Computed values

Crystal & Space group & System & experiment & Method & Remark & Result \\
\hline
monoclinic ordered PbS0.4Se0.6(110) & #12 & 12.3 Å thick layer & - & DFT-LDA & doubtful: it includes the strain energy of another functional's geometry & surface energy σ 0.58 J/m^2 \\
ZrSn2GeO8 & I-4 & - & - & DFT (PBE) & - & electron effective mass m* 0.27 mₑ \\
orthorhombic InZn5Mg6 & #44 & - & - & DFT (PBE) & - & density of states within about 0.4 eV of the Fermi energy 0.335 states/eV per atom \\
tetragonal SnAuNi2 & #123 & point defect In_Sn, 1 out of 8 & - & SevenNet-l3i5 (machine-learned potential) & - & substitution energy -0.08 eV \\
rhombohedral LaRbF4(11-20) & #166 & 8.3 Å thick layer & - & PBEsol+D3(BJ) & - & ionization energy 6.84 eV \\
Li2GaAlO4 & C2/m & (010) surface, 7.2 Å film & - & DFT-LDA & - & calculated smallest direct gap 2.492 eV \\
Fe5Ni3 & C222 & Zn substituting for Fe (site 3 of 4), under +2% of biaxial strain in the (001) plane ({110} on the underlying cubic axes), 20% Zn & - & optB88-vdW & - & density of states within about 0.4 eV of the Fermi energy 0.923 states/eV per atom; spin polarisation near the Fermi level -48.09 %; M_tot per cell 11.55 Bohr magnetons; largest local spin magnetic moment μ_spin 2.525 Bohr magnetons \\
trigonal Al5Cu2Ni2Pt & #156 & point defect Ni_i⁰, 30-site supercell & - & r2SCAN meta-GGA & - & density of states within about 0.4 eV of the Fermi energy 0.311 states/eV per atom \\
CdI2-type hafnium disulfide & - & - & - & rev-vdW-DF2 & - & volume per atom 22.0 A^3/atom \\
trigonal Al2InAs3 & #156 & point defect V_As⁰ (next to 3 Al and 1 In), 54-site supercell & - & DFT (PBEsol) & doubtful: the moment doesn't fit the electron count, so bands are partly filled on this k-mesh & M_tot per cell 0.750 Bohr magnetons; largest local spin magnetic moment μ_spin 0.039 Bohr magnetons \\
triclinic Mo2WReP4As4 & #1 & - & - & DFT (PBE) & doubtful: it includes the strain energy of another functional's geometry & E_f -0.24 eV/atom \\
iron pyrite (FeS2) & - & (001) face, 7.9 Å thick layer & - & DFT-LDA & doubtful & ionization energy 5.16 eV \\
B1 silver chloride(110) & - & 3.8 Å thick layer & - & r2SCAN+rVV10 & doubtful: it includes the strain energy of another functional's geometry & surface energy σ 0.47 J/m^2 \\
Cd3HgCl5Br3 & Cm & sheet, 1 layer & - & MACE-MPA-0+D3(BJ) (machine-learned potential) & - & cleaving energy 0.18 J/m^2 \\
rhombohedral Al2O3 (aluminum oxide) & #160 & - & - & r2SCAN meta-GGA & - & lattice parameter along the a axis 3.003 Å; lattice parameter c 17.34 Å \\
δ-tungsten carbide(11-20) & - & 5.8 Å thick layer & WC (P-6m2): mean surface energy 2.8 J/m² & DFT (PBE) & - & surface energy σ 3.77 J/m^2 \\
beta-lead(II) oxide & #57 & freestanding sheet, 2-layer slab & - & DFT-LDA & - & cleaving energy 0.27 J/m^2 \\
ScTaNb2Re2 & Imm2 & - & - & optB88-vdW & - & density of states within about 0.4 eV of the Fermi energy 0.563 states/eV per atom \\
Y3Sc2InN6 & Pmm2 & neutral In-on-Y antisite (site 3 of 3), 24-atom cell, from the pure elements & - & DFT (PBEsol) & - & E_form 3.96 eV \\
Sb2SSeTe & P-1 & Br substituting for S, 1 in 6 & - & DFT (PBEsol) & - & lattice parameter along the a axis 4.095 Å; b-axis lattice constant 7.032 Å; lattice parameter c 10.16 Å; avg. dopant–NN distance (3 neighbors) 3.013 Å; volume change per atom 1.054 % \\
monoclinic sodium hydroxide(010) & - & 5.1 Å thick layer & - & r2SCAN meta-GGA & - & vertical distance between the film's topmost and bottommost nuclei 4.562 Å; shortest interatomic distance d_min 0.960 Å \\
monoclinic Al4Sc2LuLaO12 & #12 & - & - & MACE-MPA-0 (machine-learned potential) & - & E_f -3.36 eV/atom \\
alpha-tin monoselenide & #62 & freestanding sheet, 2-layer slab & SnSe (orthorhombic (GeS-type, Pnma)): ionisation energy 4.92 eV ((100) face, XPS secondary cut-off) & rev-vdW-DF2 & - & ionization energy 4.52 eV \\
monoclinic LaYO3 (lanthanum yttrium oxide) & #12 & (001) face, 5.7 Å thick layer & - & r2SCAN meta-GGA & - & CBM depth below vacuum 1.30 eV \\